Computed values

compound	space group	case	method	remark	result	measured
Be2Zn3CdSe2S2Te2	P1, #1	-	PET-MAD-S 1.6+D3(BJ) (machine-learned potential)	-	transverse acoustic velocity vT in polycrystalline form 2.512 km s⁻¹; θD^el 298.1 K	-
δ′-NbN	P63/mmc	-	LDA	-	DOS near EF (about ±0.4 eV) 0.224 states/eV per atom	-
Ag2O3	Fdd2	-	SevenNet-l3i5+D3(BJ) (machine-learned potential)	-	average volume per atom 12.8 A^3/atom	volume = 12.36 Å³/atom (diffraction)
Cd3SnS3Te	R3m, #160	-	LC-ωPBE	-	calculated direct band gap 6.709 eV	-
Ca6S5Se	C2/m	-	r²SCAN	-	average volume per atom 23.6 A^3/atom	-
Fe2PdAl3	P-3m1, #164	-	HSE	-	K0 188 GPa	-
In4Ga3AlAs8	P-4m2, #115	-	GW (G₀W₀@HSE06)	-	calculated direct band gap 1.068 eV	-
Sr2AlO3H	I4mm, #107	(110) in-plane biaxial strain of +3%	SevenNet-0 (machine-learned potential)	-	E_strain 13.11 meV/atom; average in-plane stress (tensile positive) 4.945 GPa	-
MoWO5	Amm2, #38	-	GGA-PBEsol	-	electrical resistivity at 300 K 12.6 μΩ-cm	-
CsLiSeO4	F-43m, #216	-	RPA@r2SCAN	-	formation enthalpy -1.63 eV atom⁻¹	-
CdZn5S4Se2	P3m1, #156	-	GGA-PBEsol	-	average electron effective mass 0.13 mₑ	-
Y2Ag2Se3S	Cm	-	GGA-PBEsol	-	average volume per atom 24.0 A^3/atom	-
Ba2Al3InO8	P3, #143	-	HSE	-	calculated band-gap energy 4.53 eV	-
K4SiGeP4	I222, #23	ε_[001] = +2%, uniaxial	PET-MAD-S 1.6+D3(BJ) (machine-learned potential)	-	E_strain 1.573 meV/atom; uniaxial stress (tension positive) 0.895 GPa	-
Bi3FeO	Pm-3m	on the lattice of Bi3GaO	r²SCAN	doubtful; without LO-TO splitting	ω_max(Γ) 116 1/cm	-
V3CrB8	P6/mmm	-	GGA-PBEsol	-	magnetic moment 0.06 Bohr magnetons per atom	-
AlIn2Se2S2	C2/m	-	SCAN	-	DOS near EF (about ±0.2 eV) 0.221 states/eV per atom	-
CaYZn2	Fm-3m, #225	-	r²SCAN	-	DOS near EF (about ±0.2 eV) 0.571 states/eV per atom; avg. Fermi velocity vF 5.543 10⁵ m/s; Drude ħω_p (rms average over x, y and z) 5.082 eV; ρ0λ averaged over transport directions 11.91 10⁻¹⁶ Ω m²	-
In3AlP3Sb	R3m, #160	-	PET-OMAD-S (machine-learned potential)	-	formation enthalpy -0.20 eV atom⁻¹	-
SrHOBr	P6_3mc, #186	-	vdW-DF2	-	C13 19.25 GPa; C33 58.96 GPa; C44 8.82 GPa; Poisson's ratio from the Hill-averaged bulk and shear moduli 0.336; speed of sound (longitudinal, polycrystalline) 3.827 km s⁻¹; transverse acoustic velocity vT in polycrystalline form 1.904 km s⁻¹	-
RbAuH2I4	I222, #23	constrained to the RbAgH2I4 lattice	HSE	-	lowest Γ-point phonon frequency excluding acoustic modes (imaginary reported as negative) -106.2 1/cm	-
Sc2HfC2	Immm, #71	-	r²SCAN	-	average volume per atom 15.3 A^3/atom	-
Ga5Al3Sb7As	Pm, #6	-	r²SCAN	doubtful	average electron effective mass 0.06 mₑ	-
AgNa2LaI6	R3, #146	-	GGA-PBEsol	without LO-TO splitting	ω_max(Γ) 147 1/cm	-